DFT results

AgCNS in R3m, +0.5% strain applied along the [1-100] axis by DFT-r2SCAN (remark: without LO-TO splitting) -> highest zone-center phonon 2204 cm⁻¹; vs expt.: unstrained AgCNS (C2/c): highest zone-centre phonon 2150 cm⁻¹ (powder, Raman)
RbZn4P2Bi in R-3m by DFT-r2SCAN (remark: without LO-TO splitting) -> highest zone-center phonon 307 cm⁻¹
hafnium gallium silicide HfGaSi in Imma by DFT-PBEsol (remark: without LO-TO splitting) -> highest zone-center phonon 386 cm⁻¹
intermetallic CoAuBi3 in P21/m, -1% (001) biaxial strain by DFT-PBEsol (remark: without LO-TO splitting) -> highest zone-center phonon 244 cm⁻¹
ScAlN2 in P-4m2, +2% biaxial strain in the (001) plane by DFT-r2SCAN (remark: without LO-TO splitting) -> highest zone-center phonon 644 cm⁻¹
Na2Li2HfO4 in C2/m by PET-OMat-S (machine-learned potential) (remark: without LO-TO splitting) -> highest zone-center phonon 620 cm⁻¹
tricalcium tungstate in C2/m by PET-MAD-S 1.6+D3(BJ) (machine-learned potential) (remark: without LO-TO splitting) -> highest zone-center phonon 831 cm⁻¹; vs expt.: Ca3WO6 (P21/c): highest zone-centre phonon 810 cm⁻¹ (polycrystal, Raman)
intermetallic VW2 in P-3m1 by DFT-PBEsol (remark: without LO-TO splitting) -> highest zone-center phonon 271 cm⁻¹
intermetallic Ag4SnBi in F-43m by HISS (remark: without LO-TO splitting) -> highest zone-center phonon 208 cm⁻¹
AuS2I in C2221 by rVV10 (remark: without LO-TO splitting) -> highest zone-center phonon 578 cm⁻¹
GaInNAs in Pmn21 by DFT-r2SCAN (remark: without LO-TO splitting) -> highest zone-center phonon 575 cm⁻¹
AlGe2Sb in I-42d by DFT-PBEsol (remark: without LO-TO splitting) -> highest zone-center phonon 363 cm⁻¹
intermetallic PtPd2 in Cmcm, -4.5% uniaxial deformation along [001], cell otherwise fixed by PET-OMat-S (machine-learned potential) (remark: without LO-TO splitting) -> highest zone-center phonon 233 cm⁻¹
cinnabar-type CdTe in P3121 by HISS (remark: without LO-TO splitting) -> highest zone-center phonon 166 cm⁻¹; vs expt.: CdTe (F-43m): highest zone-centre phonon 141 cm⁻¹ (Raman scattering)
As2O2Se in I4/mmm by BEEF-vdW (remark: without LO-TO splitting) -> highest zone-center phonon 421 cm⁻¹
AlPO4 in P21, +2.4% biaxial strain in the (001) plane, other dimensions held by HISS (remark: without LO-TO splitting) -> highest zone-center phonon 1309 cm⁻¹
intermetallic TaAl2W3 in P4/mmm by PET-OMat-S (machine-learned potential) (remark: without LO-TO splitting) -> highest zone-center phonon 342 cm⁻¹
hexagonal molybdenum phosphide by HSE03 (remark: without LO-TO splitting) -> highest zone-center phonon 419 cm⁻¹; vs expt.: highest zone-centre phonon 409 cm⁻¹ (single crystal, Raman at room temperature)
gamma-titanium aluminide in P4/mmm, -2% strain applied along the [001] axis by HISS (remark: without LO-TO splitting) -> highest zone-center phonon 320 cm⁻¹
tantalum tungsten nitride TaW2N3 in P63mc by DFT-PBEsol (remark: without LO-TO splitting) -> highest zone-center phonon 736 cm⁻¹
hafnium molybdenum oxide HfMo2O in Cmmm by DFT-r2SCAN (remark: without LO-TO splitting) -> highest zone-center phonon 439 cm⁻¹
barium iron tantalate in Fm-3m by DFT-HSE06 (remark: not the ground state; without LO-TO splitting) -> highest zone-center phonon 809 cm⁻¹
Al2Se2ClBr in Cm by rVV10 (remark: without LO-TO splitting) -> highest zone-center phonon 514 cm⁻¹
ruthenium palladium platinum oxide Ru2PdPtO8 in Immm by DFT-PBEsol (remark: without LO-TO splitting) -> highest zone-center phonon 721 cm⁻¹